{"compound": "LiNa3S4", "space_group": "P-3m1, no. 164", "system": "+1.2% biaxial strain in the (0001) plane", "method": "DFT (PBE)", "remark": "doubtful", "hole mass (harmonic mean over directions) [m_e]": 1.270}
{"compound": "zinc-blende gallium nitride", "space_group": "F-43m, no. 216", "method": "r²SCAN+D4", "volume [Å³ per atom]": 11.3, "experimental value": "GaN (P63mc): volume 11.52 Å³/atom (diffraction)"}
{"compound": "calcium trisulfide", "space_group": "Pmm2, no. 25", "method": "DFT (PBEsol)", "remark": "doubtful: the k-mesh, or the interpolation on it, may be too coarse", "longest distance from Ca to its first shell of neighbours [Å]": 2.880}
{"compound": "body-centered tetragonal indium", "method": "PBE+D3(BJ)", "elastic constant C44 [GPa]": 12.07, "experimental value": "C44 6.52 GPa (tetragonal, single crystal)"}
{"compound": "RuTa2N3", "space_group": "P-6, no. 174", "method": "r2SCAN meta-GGA", "calculated band gap [eV]": 0.00}
{"compound": "ZnCd3Se4", "space_group": "P21, no. 4", "system": "+1.5% uniaxial strain along [001], other dimensions held", "method": "HSE06@PBE", "calculated smallest direct gap [eV]": 1.519}
{"compound": "Zn3Mg2S3Se2", "space_group": "R3m, no. 160", "method": "DFT (PBEsol)", "lattice constant a [Å]": 3.935, "lattice constant c [Å]": 48.78, "density [g/cm³]": 3.800, "mean distance to the nearest neighbour [Å]": 2.379}
{"compound": "Hf3ZrO8", "space_group": "I-42m", "system": "-1% biaxial strain in the (001) plane", "method": "DFT (PBE)", "lattice constant a [Å]": 5.037, "lattice constant c [Å]": 10.53, "density [g/cm³]": 9.382, "mean distance to the nearest neighbour [Å]": 2.054, "shortest distance from O to its first shell of neighbours [Å]": 2.051, "longest distance from O to its first shell of neighbours [Å]": 2.070}
{"compound": "GaScO3", "space_group": "Pnma, no. 62", "method": "r²SCANh", "calculated band gap [eV]": 5.67}
{"compound": "Sn2S3Se", "space_group": "Cm, no. 8", "method": "GW (G0W0 from PBE)", "calculated band gap [eV]": 1.59}
{"compound": "NbZrPb2O6", "space_group": "R3m, no. 160", "method": "SevenNet-0 (machine-learned potential)", "remark": "without LO-TO splitting", "top optical phonon [cm⁻¹]": 671}
{"compound": "awaruite (Ni3Fe)", "system": "+1.5% uniaxial strain along [001]", "method": "optB88-vdW", "calculated band gap [eV]": 0.00}